[r2SCAN] ScNiPd4Pt8 [P-1]: shear modulus μ = 70 GPa, modulus of elasticity in tension = 190 GPa
[PBEsol] LiMg4PdF12 [P21212] (remark: the magnetic order is undecided): total magnetic moment per atom = 0.1 μB/atom
[r2SCAN] tetragonal FeAl3 (111) [P4_2/mnm, no. 136], NM calculation (remark: may be polar): surface energy per unit area = 1.9 J m-2
[r2SCAN+U] monoclinic Li2MnW3O12 [P2/c, no. 13]: heat of formation = -2.2 eV per atom
[HSE06] Cu2GaAlTe4 [I-4]: calculated bandgap = 1.6 eV; vs experiment: Cu2GaAlTe4 (alloy, I-42d): band gap 1.45 eV (nanostructure)
[r2SCAN] orthorhombic MgAl2SiN4 (110) [Pmn2_1, no. 31]: ionization energy = 5.1 eV
[r2SCAN] TlMg7Zn6Te7Se7 [R3], (11-20) surface: surface energy per unit area = 0.5 J m-2
[r2SCAN+rVV10] Ga2Te3 [I-42d]: bulk modulus B = 35 GPa
[r2SCAN+rVV10] Mg18GeSe13S6 [R-3]: shear modulus μ = 50 GPa, modulus of elasticity in tension = 121 GPa
[r2SCAN] tetragonal Li3AgZn2Ge2O8 [P-4, no. 81]: V/N = 12 A^3/atom
[r2SCAN+U] Rb2CuScF6 [Fm-3m], no spin: V/N = 15 A^3/atom
[r2SCAN, against HSE06's band edges] orthorhombic ordered Cd0.75Zn0.25O [Pmn2_1, no. 31], nitrogen-on-oxygen substitution: donor ionisation energy (EC − ED) = 0.81 eV, depth of the defect's deepest level from the nearer band edge = 0.49 eV